DFT results

| formula | symmetry | case | method | remark | result | experiment |
|---|---|---|---|---|---|---|
| hexagonal lanthanum oxysulfide | P3̄m1 | biaxially strained by -1.2% in the (101̄0) plane | DFT-PBEsol | - | hole eff. mass (directional harmonic avg.) 1.540 m0; E_strained − E_unstrained 3.230 meV per atom; ⟨σ_∥⟩ (tension positive) -2.161 GPa | - |
| ScCo3C | Pm-3m | - | DFT-PBEsol | doubtful | DOS within ~0.2 eV of E_F 0.351 states/eV per atom | - |
| monoclinic WReS₄ | Pm | +3% [100] uniaxial strain, lateral dimensions fixed | PBE+D3(BJ) | - | DOS within ~0.2 eV of E_F 0.464 states/eV per atom; E_strained − E_unstrained 7.370 meV per atom; uniaxial normal stress (compression negative) 4.425 GPa | - |
| cubic Pb₂LiO₆I | Fm3̄m | under biaxial strain of +3% in the (111) plane, other dimensions fixed | DFT-PBE | doubtful | hole eff. mass (directional harmonic avg.) 1.796 m0 | - |
| schafarzikite-type MnSb₂O₄ | - | - | DFT-r2SCAN | - | largest atomic spin magnetic moment 4.520 μ_B | ordered moment = 4.32 μB (for Mn, 5 K, neutron powder diffraction) |
| Tl2AgTiF6 | Fm-3m | - | DFT-PBE | doubtful | bulk modulus 19 GPa | - |
| orthorhombic Mo₃WTe₈ | Pmm2 | biaxially strained by +1.6% in the (010) plane | GW (G₀W₀@PBE) | - | theoretical direct gap E_g,dir 1.115 eV | - |
| rock-salt PbTe | Fm-3m | +2% biaxial strain in the (001) plane, other dimensions held | DFT-PBEsol | without LO-TO splitting | highest Γ-point phonon frequency 44 cm⁻¹ | unstrained PbTe (rocksalt, Fm-3m): highest zone-centre phonon = 31.46 cm⁻¹ (296 K, inelastic neutron scattering) |
| Mg3ZnO4 | Pm-3m | - | rigid-ion Morse (force field) | - | volume per atom 9 A^3/atom | - |
| orthorhombic MoTi | Cmmm | under uniaxial strain of +0.5% in the [010] direction | DFT (LDA) | without LO-TO splitting | highest Γ-point phonon frequency 244 cm⁻¹ | - |
| LaTaO4 | Cmc21 | +1.2% biaxial strain in the (001) plane | DFT-PBEsol | - | maximum first-shell Ta–neighbour separation r_max 2.059 Å; strain perpendicular to the (001) plane -1.136 % | - |
| cubic Rh₂Sb | Fm3̄m | - | DFT-r2SCAN | - | bulk modulus 177 GPa | - |
| tetragonal Ag₃IrTi₄ | P4/mmm | using the Ti₄IrCu₃ cell parameters | DFT-PBEsol | - | mean nearest-neighbour (NN) spacing 2.608 Å; mean bond length between the Ag site and its 14 nearest neighbours 2.826 Å | - |
| orthorhombic InSc₂N₃ | Immm | - | DFT-PBE | without LO-TO splitting | highest Γ-point phonon frequency 531 cm⁻¹ | - |
| elpasolite dipotassium sodium hexafluoroaluminate | - | biaxially strained by -1% in the (111) plane | DFT-PBEsol | doubtful | hole eff. mass (directional harmonic avg.) 3.623 m0 | - |
| rhombohedral Sn₂NCl | R3̄m | - | PET-OMAD-S (machine-learned potential) | - | heat of formation -0.1 eV per atom | - |